- Li<sub>6</sub>Ag<sub>2</sub>B (Fm-3m): r²SCAN ρ 3.145 g/cm^3, avg. NN distance r<sub>NN</sub> 2.310 Å, lattice parameter along the a axis 8.274 Å, mean radius of the first coordination shell around the lithium site 2.134 Å
- Al<sub>7</sub>P<sub>2</sub>As<sub>3</sub>Sb<sub>2</sub> (R3m): r²SCAN wavenumber of the lowest-lying optical phonon at the Brillouin zone centre (negative if imaginary) 38.50 1/cm
- Na3As-type sodium antimonide: PBEsol+D3(BJ) volume 27 Å³ per atom; vs observed: volume = 29.48 Å³/atom (diffraction)
- Ti<sub>4</sub>AlC<sub>2</sub>Se (P-6m2), on the lattice of Ti4GaC2Se: HSE calculated E<sub>gap</sub> 0.0 eV
- K<sub>2</sub>CaCdBi<sub>2</sub> (P-4m2): r2SCAN+rVV10 m<sub>e</sub>* 0.07 m₀
- InSe (indium monoselenide) (I4/mmm): r²SCAN density of electronic states g(E) within roughly 0.2 eV on either side of the Fermi level 0.204 states/eV per atom, mean Fermi speed 3.132 10⁵ m/s
- Ca<sub>3</sub>SrNb<sub>2</sub>O<sub>9</sub> (P-3m1): GGA-PBEsol m<sub>e</sub>* 0.73 m₀
- TiMnRhPb (F-43m): HSEsol v<sub>L</sub> (polycrystal) 5.456 km/s, transverse wave speed c<sub>T</sub> in a polycrystalline solid 3.020 km/s, θ<sub>D</sub>^el 407.4 K
- Y<sub>2</sub>FeZnC (P4/mmm), +2.4% uniaxial strain along [110]: GGA-PBEsol volume 18 Å³ per atom
- Hf<sub>4</sub>RhAu (P4/mmm): r2SCAN+SOC volume 19 Å³ per atom
- Ca<sub>4</sub>Pd<sub>4</sub>LiZn (C2/m): GGA-PBEsol wavenumber of the lowest-lying optical phonon at the Brillouin zone centre (negative if imaginary) 77.16 1/cm
- Ba<sub>3</sub>Sc<sub>2</sub>Cu<sub>2</sub>O<sub>5</sub>S<sub>2</sub> (I4/mmm), -0.75% uniaxial strain along [001]: r²SCAN total (electronic + ionic) dielectric constant 22
- SrTiN<sub>2</sub> (P4/nmm): HSE calculated lowest direct bandgap 1.952 eV; vs observed: band gap = 1.63 eV (polycrystal, optical absorption edge)
- SbSO (I4/mmm), +2% uniaxial strain along [110], other dimensions held: PET-MAD-S 1.6 (machine-learned potential) wavenumber of the lowest-lying optical phonon at the Brillouin zone centre (negative if imaginary) -97.76 1/cm
- ZrTaSi (P-62m): HSE12s calculated E<sub>gap</sub> 0.0 eV
- SbP<sub>5</sub> (Cm): rev-vdW-DF2 formation energy 0.1 eV atom⁻¹
- ordered AgInSe<sub>1.5</sub>S<sub>0.5</sub> (Pm): r²SCAN lattice parameter along the a axis 5.971 Å, b lattice parameter 4.305 Å, length of lattice vector c 8.559 Å, ρ 5.392 g/cm^3, avg. NN distance r<sub>NN</sub> 2.511 Å, conventional-cell β 90.12 degrees
- Ta<sub>3</sub>Rh<sub>5</sub> (Cmmm), +1.6% biaxial strain in the (001) plane: r²SCAN wavenumber of the lowest-lying optical phonon at the Brillouin zone centre (negative if imaginary) 101.2 1/cm
- BeZn2Te3 (Imm2): PET-OMAD-S+D3(BJ) (machine-learned potential) volume 25 Å³ per atom
- ordered In<sub>0.5</sub>Ga<sub>0.5</sub>Se<sub>0.5</sub>Te<sub>0.5</sub> (P1): r2SCAN+D3(BJ) lattice parameter along the a axis 4.082 Å, b lattice parameter 5.459 Å, length of lattice vector c 5.880 Å, ρ 5.530 g/cm^3, avg. NN distance r<sub>NN</sub> 2.563 Å, average distance d<sub>avg</sub> from Se to the 3 nearest atoms 2.615 Å
- Ga<sub>2</sub>Al<sub>3</sub>S<sub>8</sub> (C2/m): GGA-PBEsol θ<sub>D</sub>^el 427.4 K
- SbScF6 (R-3): WC (remark: without LO-TO splitting) highest-frequency Γ mode without LO–TO splitting 549 1/cm
- ordered SnS<sub>0.25</sub>Se<sub>0.75</sub> (R-3m), -2.4% uniaxial strain along [1-100]: HSE strain energy per atom 3.013 meV atom⁻¹, uniaxial normal stress (compression negative) -1.502 GPa
- Sr<sub>2</sub>AlNbO<sub>6</sub> (strontium aluminum niobate) (I4/m): SevenNet-l3i5 (machine-learned potential) (remark: doubtful) volume 12 Å³ per atom